We ran PBE on rhombohedral Ge3SnSi2N8 (space group R-3m, No. 166) and found that its polycrystalline longitudinal elastic wave velocity v_l is 8.739 km/s, its transverse sound velocity v_t of the polycrystalline aggregate is 5.340 km/s and its θ_D^el is 810.3 K.

We ran PET-OMAD-S (machine-learned potential) on zinc-blende SiGe (space group F-43m) and found that its polycrystalline longitudinal elastic wave velocity v_l is 5.925 km/s, its transverse sound velocity v_t of the polycrystalline aggregate is 3.427 km/s and its θ_D^el is 409.1 K.

We ran PBE on rock-salt SnSe (space group Fm-3m) (remark: doubtful) and found that its polycrystalline longitudinal elastic wave velocity v_l is 3.856 km/s, its transverse sound velocity v_t of the polycrystalline aggregate is 2.189 km/s and its θ_D^el is 239.4 K. When SnSe (Pnma) is measured, the transverse speed of sound is 1250 m/s (ultrasonic pulse echo). When SnSe (orthorhombic Pnma) is measured, the Debye temperature is 206 K (single crystal, calorimetric, heat capacity). When SnSe (α, Pnma) is measured, the longitudinal speed of sound is 2717 m/s.

When aluminum arsenide (AlAs) is calculated with PBEsol, the polycrystalline longitudinal elastic wave velocity v_l is 5.819 km/s, the transverse sound velocity v_t of the polycrystalline aggregate is 3.269 km/s and the θ_D^el is 381.3 K. Experimentally, AlAs (F-43m) has a longitudinal speed of sound of 5.7 km/s (approximate, derived from GaAs/AlAs superlattice line frequencies with elastic model, along growth axis, Raman folded acoustic phonons) and a Debye temperature of 417 K (cubic, 300 K).

When cubic Mg2Ge is calculated with PET-MAD-S 1.6 (machine-learned potential), the polycrystalline longitudinal elastic wave velocity v_l is 6.098 km/s, the transverse sound velocity v_t of the polycrystalline aggregate is 3.829 km/s and the θ_D^el is 451.3 K. In experiments on it, the Debye temperature is 488 K.

When Cs2PtI6 (space group Fm-3m) is calculated with BLYP, the polycrystalline longitudinal elastic wave velocity v_l is 1.903 km/s, the transverse sound velocity v_t of the polycrystalline aggregate is 0.993 km/s and the θ_D^el is 92.39 K.

When L10 NiPd (space group P4/mmm, No. 123) is calculated with PBEsol, the polycrystalline longitudinal elastic wave velocity v_l is 5.435 km/s, the transverse sound velocity v_t of the polycrystalline aggregate is 2.767 km/s and the θ_D^el is 396.4 K.

When orthorhombic GaAl5Sb5As (space group Pmm2, No. 25) is calculated with PET-MAD-S 1.6 (machine-learned potential), the polycrystalline longitudinal elastic wave velocity v_l is 4.593 km/s, the transverse sound velocity v_t of the polycrystalline aggregate is 2.588 km/s and the θ_D^el is 281.4 K.